Calculated properties

DFT (r2SCAN) predicts that Al2Se2S [Cc] has a crystal density of 3.32 g/cc, a decomposition energy ΔEd (compound minus competing phases) of 5 meV atom⁻¹ and a crystal binding energy relative to isolated atoms of 4.12 eV atom⁻¹.

DFT (r2SCAN) predicts that CuGe12Si16P3 [P1] has a formation energy per atom of 0.0 eV atom⁻¹.

r²SCAN+rVV10 predicts that a MoLaO4(010) slab [P2_1/c] has a surface formation energy of 0.9 J m-2.

DFT (r2SCAN) predicts that ferroelectric LiTaO3 [R3c] has a static dielectric constant ε0 of 37. When it is measured, the static permittivity is 45 (single crystal).

DFT (r2SCAN) gives Cs2SiB4O9 [C2] a crystal density of 3.51 g/cc, a decomposition energy ΔEd (compound minus competing phases) of -10 meV atom⁻¹ and a crystal binding energy relative to isolated atoms of 6.19 eV atom⁻¹.

DFT (PBEsol) predicts that half-Heusler NiMgSb [F-43m] has a net magnetic moment μ of 0.0 μ_B/atom.

PET-MAD scaled to r²SCAN, in a cluster expansion on structures that the potential relaxed and DFT didn't predicts that Sn2ZnMgSr [P4/nmm] (pair: Mg Zn) has a critical temperature for disordering from a machine-learned interatomic potential's cluster expansion, scaled to density functional theory of 1880 K, a fractional antisite occupancy at 1000 K from a cluster expansion fitted to a machine-learning interatomic potential and scaled to DFT of 6.2 % and a chemical ordering energy from a cluster expansion fitted to a machine-learning potential and rescaled to DFT of 44 meV atom⁻¹.

r²SCAN+rVV10 predicts that La2O6S [C2/c] has a modulus of rigidity of 44 GPa and a Young's modulus E of 117 GPa.

PBEsol, at 300 K with vibrations gives Sn3Al2Y2 [C2/m] a PBEsol volume at room temperature including vibrational effects of 24.40 Å3/atom.

DFT (r2SCAN) predicts that AlNb4C3 [P6_3/mmc] has a width of the photon-energy range with indefinite permittivity of 0.00 eV, a CIELAB chroma of 1, a CIE L* of 80.4, a colour coordinate a* of 1, a b* color value (+ yellow, − blue) of 1 and a minimum plasma frequency over polarization directions of 2.14 eV.

DFT (r2SCAN) gives a Ta3HoO9(10-2) slab [P2_1/m] a surface formation energy of 0.9 J m-2.

DFT (r2SCAN) predicts that ThOTe [P4/nmm] has a modulus of rigidity of 29 GPa and a Young's modulus E of 68 GPa.

Boltzmann equation in r²SCAN+U, with Cu's mass set to 7 gives W2CuGdO8 [P-1] (temperature: 300, mass of: Cu, mass: 7.0) an average phonon linewidth-to-frequency ratio at room temperature from the r2SCAN+U Boltzmann transport equation with the mass of one element modified of 5.19 %, a fraction of κL due to wave-like tunneling at room temperature from the r2SCAN+U Boltzmann transport equation with one element's atomic mass altered of 26.25 %, a τ_4ph⁻¹/τ_tot⁻¹ of heat-carrying modes (300 K, BTE, r²SCAN+U, modified mass for one element) of 13.3 % and a mean free path above which phonons carry half of the heat at room temperature (Boltzmann transport equation, r²SCAN+U, altered mass for one element) of 13.9 nm.

DFT (r2SCAN) gives Sr2F5 [Ibam] a formation energy per atom of -3.6 eV atom⁻¹.

DFT (PBEsol) gives Ga3Te [R-3m] a net magnetic moment μ of 0.0 μ_B/atom.

r²SCAN+rVV10 predicts that the (101) surface of Cu2ZnSiSe2S2 [C2] has a surface formation energy of 0.7 J m-2.

DFT (r2SCAN) predicts that Al2Li3 [R-3m] has a signed spin polarisation of the current (majority +, minority −) of 0.00 %.

r²SCANh predicts that Dy2O2S [P-3m1] has a formation energy per atom of -3.6 eV atom⁻¹. Experiment gives it a formation enthalpy of -1762 kJ/mol, or -3.653 eV/atom (powder, average of compiled experimental values).

DFT (r2SCAN) gives a Sc5P4Se(310) slab [I4/m] a workfunction of 3.8 eV.

r²SCAN+rVV10 gives Pd2La2O7 [Fd-3m] an incompressibility of 183 GPa.

r²SCAN+rVV10 gives ZnAgLaAs2 [P2/m] a modulus of rigidity of 28 GPa and a Young's modulus E of 76 GPa.

DFT (r2SCAN) gives Zn2Ca3Ge3 [Cmcm] a crystal density of 4.25 g/cc, a decomposition energy ΔEd (compound minus competing phases) of 58 meV atom⁻¹, a crystal binding energy relative to isolated atoms of 3.20 eV atom⁻¹ and an electronic DOS g(EF) of 0.27 per eV per atom.

r²SCAN with independent particles and G0W0's gap, at 589 nm predicts that Sr2SbCl [I41/amd] has a Δn at 589 nm (for hν < direct Eg) of 0.403 and a sub-direct-gap refractive index n(589 nm) of 2.69.

DFT (r2SCAN) gives Li2KAs [Pmmn] an ion-clamped dielectric constant (r²SCAN) of 5.41.

DFT (r2SCAN) gives a TaLaNaKO5(101) slab [P4/nmm] a surface formation energy of 0.6 J m-2.

r²SCAN+U with independent particles and r²SCAN+U's gap predicts that V3O7 [C2/c] (gap: own, wavelength: 589, thickness: 200) has a difference in optical absorption threshold between polarizations of 1.04 eV, an optical absorption coefficient α at 589 nm of 0.61 per μm, a theoretical maximum solar cell efficiency for a film 200 nm thick of 7.9 % and a high-frequency dielectric constant ε∞ in the independent-particle approximation of 6.09.

DFT (r2SCAN) predicts that TlAc3O6 [Cmc21] has an incompressibility of 104 GPa.

r²SCAN+rVV10 gives ZrPbTl2Se4 [C2/c] a formation energy per atom of -1.0 eV atom⁻¹.

HSE06, of the electrons alone, at long wavelengths gives Sr2GeO4 [Pna2_1] a birefringence of 0.015 and a refractive index of 1.760.

DFT (r2SCAN) gives benitoite-type BaSi4O9 an incompressibility of 147 GPa.

DFT (r2SCAN) predicts that MoTi4Se4 [I4/m] has an incompressibility of 95 GPa.

Boltzmann equation in r²SCAN gives AgK2P [Cmcm] a relative coherence contribution to the lattice thermal conductivity at room temperature (BTE, r2SCAN) of 7.41 %, a max-to-min anisotropy ratio of the phonon thermal conductivity at room temperature from r²SCAN BTE calculations of 1.40, a 300 K lattice thermal conductivity (LTC) in the lowest-κ direction from r2SCAN Boltzmann transport calculations of 1.46 W/(m·K), a ⟨Γ/ω⟩ (phonon BTE, r2SCAN, 300 K) of 2.95 % and a BTE-calculated mean phonon thermal conductivity κph at room temperature using the r²SCAN functional of 1.69 W/(m·K).